Calculated properties

HSE06@PBE predicts that In₂GeSiO₇ (Cm) (-2% (001) biaxial strain) has a calculated energy band gap of 4.33 eV. HSE03 predicts that 2H-AgNiO₂ (P6₃/mmc) has a calculated energy band gap of 0.00 eV. AM05 gives CuSbS2 (R3m) a calculated energy band gap of 0.00 eV. As measured, CuSbS2 (phase not stated) has a band gap of 1.55 eV (300 K, indirect, optical absorption). HSE06@PBE gives MoSTe (R3m) a calculated energy band gap of 0.75 eV. PBE gives ZrSiO₄ (I4₁/amd) (-4.5% strain applied along the [110] axis) a calculated energy band gap of 4.56 eV. Measurements on unstrained ZrSiO4 (body-centred tetragonal, I41/amd) find a band gap of 6.5 eV (approximate experimental value). PBEsol gives SrB₂SnO₆ (R-3) (lattice parameters set to CaB₂SnO₆ values) a calculated energy band gap of 4.07 eV. LDA+U gives CuCsClI (P4/mmm) a calculated energy band gap of 0.43 eV. PBE+D3(BJ) predicts that monoclinic InSe (C2/m) has a calculated energy band gap of 0.54 eV. As measured, InSe (phase not stated) has a band gap of 1.2 eV (direct, bulk). LDA predicts that BaHfN₂ (R3m) has a calculated energy band gap of 1.63 eV. In the lab, BaHfN2 (P4/nmm) shows a band gap of 2.17 eV (polycrystal, optical absorption edge). r²SCAN0 predicts that La₂Ti₂O₇ (Fd-3m) (lattice parameters set to La₂Hf₂O₇ values) has a calculated energy band gap of 5.09 eV. When unstrained La2Ti2O7 (P21) is measured, the optical gap is 4.0 eV. r2SCAN predicts that ilmenite NaSbO₃ (-1% (0001) biaxial strain) has a calculated energy band gap of 3.75 eV. When unstrained NaSbO3 (ilmenite, R-3) is measured, the band gap is 3.6 eV. PBEsol predicts that ordered Zr₀.₂₅Ti₀.₇₅O₂ (C222) has a calculated energy band gap of 2.17 eV. LAK gives ordered Ge₀.₇₅Si₀.₂₅ (R-3m) (+4.5% shear, axes [11-20] and [1-100]) a calculated energy band gap of 0.42 eV. PBE gives V₂WN₃ (P-62c) a calculated energy band gap of 0.00 eV. HSE06 predicts that ordered In₀.₅Ga₀.₂₅Al₀.₂₅Sb₀.₂₅As₀.₇₅ (Pmm2) (+2% uniaxial deformation along [010], cell otherwise fixed) has a calculated energy band gap of 0.82 eV. HSE06@PBE gives AgPF₄ (Cmmm) a calculated energy band gap of 2.45 eV. PBEsol gives beta-Si₃N₄ (initial space group P63/m) a calculated energy band gap of 4.19 eV. Experiment gives Si3N4 (amorphous) a band gap of 5.0 eV (stoichiometric). PBE gives SrScCu₁₀ (P6/mmm) (+3% strain applied along the [0001] axis) a calculated energy band gap of 0.00 eV. HSE06@PBE gives SiGe5N8 (Pm) (-3% biaxial strain in the (010) plane, other dimensions held) a calculated energy band gap of 4.61 eV. PBEsol predicts that In₂SbBi (R3m) has a calculated energy band gap of 0.00 eV. PBE+D3(BJ) gives a 2D sheet of CdCl₂ a calculated energy band gap of 4.10 eV. PBEsol gives LiCd (Fd-3m) (lattice parameters set to LiAl values) a calculated energy band gap of 0.00 eV. PBE predicts that TaWCN (R3m) has a calculated energy band gap of 0.00 eV. GW (G₀W₀@LDA) predicts that 3C-SiC (F-43m) has a calculated energy band gap of 2.27 eV. Experiment gives it a band gap of 2.3 eV.